In experiments on Be1 Se3 Zn2 (alloy, F-43m), the refractive index is 2.4187 (ellipsometry in the visible). orthorhombic Be1 Se3 Zn2 [No. 44] was studied in BLYP+U, where its lowest zone-centre optic mode frequency (negative when imaginary) equals 73.37 cm^-1, its mean electronic dielectric constant ε∞ equals 6.752 and its direction-averaged n(0) equals 2.599.